{"formula": "RhCuAl2", "sg": "P4/mmm", "case": "+2% biaxial strain in the (001) plane, other dimensions held", "xc": "PBEsol", "remark": "without LO-TO splitting", "highest Γ-point phonon frequency [cm⁻¹]": 347}
{"formula": "ZnMg3O4", "sg": "Cmmm", "case": "-0.8% uniaxial strain along [010]", "xc": "PET-OMat-S (machine-learned potential)", "remark": "without LO-TO splitting", "highest Γ-point phonon frequency [cm⁻¹]": 550}
{"formula": "Nb2C", "sg": "P-3m1", "case": "+2.4% biaxial strain in the (0001) plane", "xc": "MACE-MPA-0 (machine-learned potential)", "remark": "without LO-TO splitting", "highest Γ-point phonon frequency [cm⁻¹]": 520}
{"formula": "Zr2BiNaO6", "sg": "R3", "case": "-2% biaxial strain in the (10-10) plane", "xc": "PBEsol", "remark": "without LO-TO splitting", "highest Γ-point phonon frequency [cm⁻¹]": 778}
{"formula": "AlAuSTe", "sg": "R3m", "xc": "PET-OMAD-S (machine-learned potential)", "remark": "without LO-TO splitting", "highest Γ-point phonon frequency [cm⁻¹]": 485}
{"formula": "rhombohedral Ni3Se2", "sg": "R32", "xc": "CHGNet 0.3.0 (machine-learned potential)", "remark": "without LO-TO splitting", "highest Γ-point phonon frequency [cm⁻¹]": 197}
{"formula": "GeSi3", "sg": "R3m", "xc": "SCAN", "remark": "without LO-TO splitting", "highest Γ-point phonon frequency [cm⁻¹]": 503, "expt.": "Si0.75Ge0.25 (diamond-type random alloy, Fd-3m): highest zone-centre phonon 502 cm⁻¹ (film, 300 K, Raman scattering)"}
{"formula": "Sn2SSe", "case": "sheet", "xc": "PET-OMat-S (machine-learned potential)", "remark": "without LO-TO splitting", "highest Γ-point phonon frequency [cm⁻¹]": 266}